Computed values

| Crystal | Space group | Case | Theory | Result | experiment |
|---|---|---|---|---|---|
| orthorhombic V₃C₂N | Immm, orthorhombic | - | HISS | theoretical electronic band gap 0.00 eV | - |
| cubic Ba₂AlNbO₆ (barium aluminum niobate) | Fm3̄m, cubic | - | PET-OMAD-S (machine-learned potential) | isotropic shear modulus μ (Hill approximation) 96.29 GPa; aggregate Young's modulus Y (VRH) 241.6 GPa; C11 257.2 GPa; C12 117.6 GPa; C44 119.4 GPa; largest normal-mode wavenumber at the simulation cell's Brillouin-zone center 746.9 cm⁻¹ | - |
| orthorhombic ScAgHfS₄ | Imma, orthorhombic | - | PBEsol | cell volume per atom 21.1 Å^3/atom | - |
| orthorhombic Si₂CN₄ | Aea2, orthorhombic | under uniaxial strain of -1.2% in the [100] direction | PBEsol | theoretical E_g (direct) 4.307 eV | - |
| cubic NaBaHgBi | F4̄3m, cubic | - | WC | formation enthalpy -0.64 eV atom⁻¹ | - |
| rhombohedral VO₃ | R3̄m, rhombohedral | - | PBEsol | electronic DOS in a window of about ±0.4 eV centered on the Fermi energy 0.578 states/eV per atom; spin polarization near E_F -9.64 %; maximum spin magnetic moment on a single atom 0.101 Bohr magnetons | - |
| trigonal Sb₃AlAs₄ | P3m1, trigonal | with the lattice vectors of In₃AlAs₄ | HSE06 | electronic DOS in a window of about ±0.2 eV centered on the Fermi energy 0.297 states/eV per atom | - |
| cubic Cu₄ZnSn | F4̄3m, cubic | - | r²SCAN | electronic DOS in a window of about ±0.2 eV centered on the Fermi energy 0.198 states/eV per atom; Drude plasma energy ħω_p averaged over directions 5.792 eV; directionally averaged resistivity–mean free path product 14.69 10⁻¹⁶ Ω m² | - |
| calcite CaCO3 | R-3c | at 2.5 GPa | r²SCAN | cell volume per atom 12.0 Å^3/atom | CaCO3 (R-3c) at ambient pressure: volume 12.27 Å³/atom (diffraction) |
| triclinic AuTeH | P1̄, triclinic | - | rev-vdW-DF2 | electronic DOS in a window of about ±0.2 eV centered on the Fermi energy 0.105 states/eV per atom | - |
| monoclinic NiPdZn₁₀ | C2/m, monoclinic | - | LDA | electronic DOS in a window of about ±0.4 eV centered on the Fermi energy 0.256 states/eV per atom | - |
| rhombohedral MgCd₂ZnSe₄ | R3m, rhombohedral | with the lattice vectors of MgCd₂ZnS₄ | M06-2X | theoretical E_g (direct) 4.914 eV | - |
| hexagonal Nb₄Se₃S | P6̄m2, hexagonal | at a pressure of 15 GPa | HSE06 | cell volume per atom 15.7 Å^3/atom | - |
| Cs2Ag2SeTe | P4mm | on the lattice of Cs2Na2SeTe | r²SCAN | min. optical phonon freq. at Γ (imag. as negative) 14.30 cm⁻¹ | - |
| orthorhombic ZrGeO₄ (zirconium orthogermanate) | Cmmm, orthorhombic | at a pressure of 6 GPa | HSE06 | lattice constant a 6.447 angstrom; b 6.599 angstrom; lattice parameter c 3.042 angstrom; ρ 5.848 g/cm^3; mean nearest-neighbour (NN) spacing 1.916 angstrom; minimum first-shell distance around Ge 1.856 angstrom | - |
| tetragonal InAl₂PAs₂ | I4̄m2, tetragonal | under uniaxial strain of -3% in the [110] direction | r²SCAN | cell volume per atom 23.5 Å^3/atom | - |